DFT results

Q: What does our DFT code (PBEsol) give for TiN: the TiN(001) surface with 2 O and 1 H added, and 1 N removed, structure 3f8654?
A: The energy relative to the starting structure is -0.26 eV.

Task: estimate the DFT (PBE) result for ZrCu2Zn [Fm-3m].
Answer: enthalpy of formation -0.2 eV atom⁻¹

Q: What does learned potential, on a structure that it relaxed and DFT didn't give for the InTmZn(10-10) surface [No. 186]?
A: The E_ads(N) (MLIP relaxation and energy) is -1.46 eV.

Task: estimate the r2SCAN+rVV10 result for BPS₂Se₂ [No. 5].
Answer: enthalpy of formation -0.2 eV atom⁻¹

Task: estimate the VASP (PBEsol, Makov-Payne) result for Se in Al38Ga6In4N48 at −1% strain.
Answer: (+/−) transition level depth -0.133 eV, defect correlation energy U 0.355 eV and E_opt 0.706 eV

Task: estimate the HSE06+D3 result for I₄InLiO₁₂ [No. 2].
Answer: calculated band gap 4.8 eV
As measured, it has a band gap of 4.27 eV (optical diffuse reflectance).

Q: What does VASP (PBEsol, Makov-Payne) give for the Sn dopant in Al₂₆Ga₂₂N₄₈ under an applied strain of +1%?
A: The (+/−) transition level depth is -0.297 eV and the defect correlation energy U is 0.682 eV.

Task: estimate the DFT (PBE) result for CsPt₂Zn [No. 65].
Answer: enthalpy of formation -0.3 eV atom⁻¹

Task: estimate the r2SCAN+rVV10 result for B2SeS2 [I41md].
Answer: D_calc 3.48 g/cc, energy above the convex hull of competing phases 29 meV/atom and atomization energy per atom 4.63 eV atom⁻¹

Q: What does our DFT code (PBEsol) give for AlN: AlN with 1 C, 1 Sc and 3 H added, and 1 Al removed, structure 7ef8fc?
A: The energy relative to the starting structure is -0.37 eV.

Q: What does r2SCAN+rVV10 give for InAlCl4 [I41/a]?
A: The D_calc is 2.78 g/cc, the energy above the convex hull of competing phases is 13 meV/atom and the atomization energy per atom is 3.54 eV atom⁻¹.

Task: estimate the DFT (PBEsol) result for LaN₅Ni₂Th₂ [No. 71].
Answer: V/N 13 A^3/atom

Q: What does r2SCAN+rVV10 give for the (131) surface of KInCl2 [Cmcm]?
A: The specific surface energy is 0.2 J m-2.

Task: estimate the DFT (PBE) result for 0.15% Y-doped Cu with 60 nm grains and Σ5(100) twist GBs.
Answer: activation energy for diffusion of matrix atoms in the solute-covered GB 0.920 eV and E_seg -1.55 eV

Q: What does r2SCAN, against HSE06's band edges give for interstitial H in Ca2BiI [R-3m]?
A: The donor level below the CBM is 1.14 eV, the acceptor level position above E_v is 0.54 eV and the deepest defect level measured from the nearest band edge is 0.54 eV.

Task: estimate the DFT (r2SCAN) result for the H interstitial in C15 LaMg₂.
Answer: single-atom hydrogen binding energy in the host 0.46 eV, ΔV on adding one H atom 3.5 Å3 and ΔM_tot of the cell on adding one H atom 0.00 μB

Q: What does HSE06 multiphonon capture (equal parabolas, linear coupling) plus radiative capture give for Mg incorporated into Al₂₅Ga₆In₅N₃₆?
A: The log₁₀ of the hole capture coefficient C_p is -4.85 cm³/s.

Task: estimate the VASP (LDA) result for −1%-strained InP with one Tl atom knocked off its site.
Answer: incident-electron energy threshold for knock-on damage 623 keV, vacancy–interstitial pair formation energy 4.81 eV, return barrier 0.390 eV and relaxation volume of the defect pair -12.1 Å3

Q: What does r2SCAN+rVV10 give for NiHf2Te2 [R3m]?
A: The enthalpy of formation is -0.4 eV atom⁻¹.

Task: estimate the DFT (PBE) result for As₂KNi₂ [No. 139].
Answer: D_calc 4.93 g/cc, atomization energy per atom 3.65 eV atom⁻¹ and D(E_F) 0.60 per eV per atom

Q: What does DFT (r2SCAN) give for AlCsMo₂O₈ [No. 164]?
A: The V/N is 18 A^3/atom.
Experimentally, it has a volume of 17.87 Å³/atom (diffraction).

Task: estimate the DFT (r2SCAN) result for α-NaAlO2 [R-3m].
Answer: self-trapping energy E_ST of a hole 0.77 eV and hole polaron level above the VBM 2.19 eV

Q: What does DFT (PBE) give for the SbScTe(010) surface [No. 63]?
A: The specific surface energy is 0.0 J m-2.

Q: What does DFT (r2SCAN) give for Ta2CAs [P63/mmc]?
A: The V/N is 14 A^3/atom.